Computed values

According to r2SCAN meta-GGA, SrSi2-type BaSi2 (at 1.5 GPa) has a calculated band gap of 0.17 eV. As measured, BaSi2 (orthorhombic) at ambient pressure has a band gap of 1.3 eV (polycrystal, resistivity vs temperature).

At the AM05 level, trigonal AgAuNiSn (P3m1, trigonal) shows a density of states within about 0.2 eV of the Fermi level of 0.398 states/eV per atom and a mean Fermi velocity of 5.874 10⁵ m/s.

According to PET-OMAD-S (machine-learned potential), Ta3W13 (Amm2) (at 2.5 GPa) has a volume of 15.9 Å³/atom.

At the MACE-MPA-0 (machine-learned potential) level, cubic NpCo2 (Fd-3m, cubic) (+2.25% biaxial strain in the (001) plane) shows a volume of 14.5 Å³/atom. In the lab, unstrained NpCo2 (Fd-3m) shows a volume of 14.56 Å³/atom (diffraction).

According to rev-vdW-DF2, trigonal ZrSn3S7Te (P3m1, trigonal) has a formation energy of -0.73 eV/atom.

At the PET-MAD-S 1.6 (machine-learned potential) level, Ag3CuCl8 (R-3m) (remark: without LO-TO splitting) shows a highest zone-center phonon frequency of 279 cm-1.

At the rVV10 level, triclinic C5H4N2O3S2 (P-1, triclinic) shows a volume of 10.9 Å³/atom. As measured, C5H4N2O3S2 (P-1) has a volume of 11.38 Å³/atom (293 K, diffraction).

At the r2SCAN meta-GGA level, orthorhombic Ti2P (Pnma, orthorhombic) shows a density of states within about 0.4 eV of the Fermi level of 0.748 states/eV per atom.

According to rev-vdW-DF2, tetragonal Sc5FeAg4 (P4/mmm, tetragonal) has a density of states within about 0.2 eV of the Fermi level of 0.867 states/eV per atom.

At the r2SCAN meta-GGA level, Ti5Al (Cmmm) (+1.6% biaxial strain in the (001) plane) (remark: doubtful: the average over energy may be far from the value at the Fermi level itself, and can even change the other way) shows a density of states within about 0.2 eV of the Fermi level of 1.185 states/eV per atom.

At the WC level, hexagonal ZnSe (P6_3/mmc, hexagonal) (remark: doubtful: it includes the strain energy of another functional's geometry) shows an energy relative to the rocksalt structure of -10.07 meV/atom.

According to r2SCAN meta-GGA, Ni3C (P6322) has a volume of 9.6 Å³/atom.

According to HSE06 hybrid DFT, trigonal Ta2MoSi2C5 (P3m1, trigonal) (P3m1 order with 36% unlike pairs) has a density of states within about 0.4 eV of the Fermi level of 0.304 states/eV per atom.

According to r2SCAN meta-GGA, YFe2NiGa4 (R-3m) has a formation energy of -0.27 eV/atom.

At the SG4 level, hexagonal ScAuAl (P-62c, hexagonal) (-1.6% biaxial strain in the (10-10) plane) shows a density of states within about 0.4 eV of the Fermi level of 0.426 states/eV per atom and a mean in-plane stress, positive in tension of -2.955 GPa.

At the SCAN level, tetragonal Rb2CdGeTe4 (I-42m, tetragonal) (on the lattice of Cs2CdGeTe4) shows a mean electron effective mass of 0.46 m_e.